Computed values

MgZn5Se2Te4 in P3m1, -2.4% biaxial strain in the (0001) plane by PET-OMat-S (machine-learned potential) => atomic volume 27 Å³ per atom
dimorphite (tetraarsenic trisulfide) in Pnma, +1% biaxial strain in the (001) plane by r²SCAN+D3(BJ) => atomic volume 27 Å³ per atom; vs observed: unstrained As4S3 (Pnma): volume 26.08 Å³/atom (diffraction)
CuAlF6 in P-3, -1.6% biaxial strain in the (0001) plane by DFT-PBEsol (remark: doubtful) => atomic volume 11 Å³ per atom
La2GeBr2 in P-3m1 by rev-vdW-DF2 => atomic volume 33 Å³ per atom
MoPd2 in Cmcm by N12 => atomic volume 15 Å³ per atom
Ti3Mo4 in I4/mmm, -1.6% biaxial strain in the (001) plane by DFT-HSE06 => atomic volume 16 Å³ per atom
LuTaO4 in I41/a, at 20 GPa by MACE-MPA-0 (machine-learned potential) => atomic volume 11 Å³ per atom; vs observed: LuTaO4 (P2/c) at ambient pressure: volume 11.92 Å³/atom (diffraction)
K2MgCoH6 in P-3m1 by DFT-HSE06 => atomic volume 14 Å³ per atom
ZnBe2S2Se in C222 by PET-OMAD-S (machine-learned potential) => atomic volume 15 Å³ per atom
ZrSn3S5Te3 in P3m1 by rev-vdW-DF2 => atomic volume 26 Å³ per atom
Co7PtNi2 in P3m1 by DFT-PBEsol => atomic volume 11 Å³ per atom
UCu2Ge2 in I4/mmm by DFT-r2SCAN => atomic volume 17 Å³ per atom
Cs2FeBrF6 in I4/mmm, spins alternating (110) planes by DFT-r2SCAN (remark: doubtful: the cells may differ in a second way, such as a distortion that only some of them made, so their differences needn't come from the stated change) => atomic volume 20 Å³ per atom
Sn3Ge3STe5 in Cm by WC => atomic volume 28 Å³ per atom
columbium, +0.8% biaxial strain in the (110) plane by rev-vdW-DF2 => atomic volume 18 Å³ per atom; vs observed: unstrained Nb (Im-3m): volume 17.98 Å³/atom (diffraction)
CdSnSe in R3m by DFT-r2SCAN => atomic volume 34 Å³ per atom
Mn3Al5 in Cmmm, +0.75% biaxial strain in the (001) plane by DFT-PBEsol => atomic volume 14 Å³ per atom
Mo3ReS6Te2 in Cm by r²SCAN+D3(BJ) => atomic volume 20 Å³ per atom
VCrFe4Pt18 in I4/mmm by PET-OMat-S (machine-learned potential) (remark: not the ground state) => atomic volume 15 Å³ per atom
MgZnSe2 in Pmn21 by SG4 => atomic volume 24 Å³ per atom
gallium orthoniobate in P1, P1 order with 65% unlike pairs by DFT-PBEsol (remark: doubtful: it relaxed to a cell whose proportions differ from the given one's by over 8%) => atomic volume 13 Å³ per atom; vs observed: GaNbO4 (C2): volume 12.59 Å³/atom (diffraction)
Sr2CaTi3O9 in Pm by DFT-PBEsol => atomic volume 12 Å³ per atom
K2NaYCl6 in R-3, +3% biaxial strain in the (0001) plane by DFT-PBEsol => atomic volume 29 Å³ per atom
niobium diphosphide in C2/m, +3% biaxial strain in the (001) plane by DFT-HSE06 => atomic volume 16 Å³ per atom
Ba2GeS3 in C2/c by DFT-PBEsol => atomic volume 28 Å³ per atom
In5Ga3N4As4 in R3m by PET-MAD-S 1.6 (machine-learned potential) => atomic volume 20 Å³ per atom
GdYO4 in Cm by DFT-PBEsol => atomic volume 13 Å³ per atom
TaV2Ni6Cd3 in Cmmm by PET-OMat-S (machine-learned potential) => atomic volume 14 Å³ per atom
Zr2Au4Ga3 in C2/m by DFT-HSE06 => atomic volume 18 Å³ per atom
Fe3Ni in R-3m by MACE-MPA-0 (machine-learned potential) => atomic volume 12 Å³ per atom
SnCd4Se4Te in R3m by PET-MAD-S 1.6 (machine-learned potential) => atomic volume 25 Å³ per atom
SnSi5N8 in F-43m by DFT-r2SCAN => atomic volume 9 Å³ per atom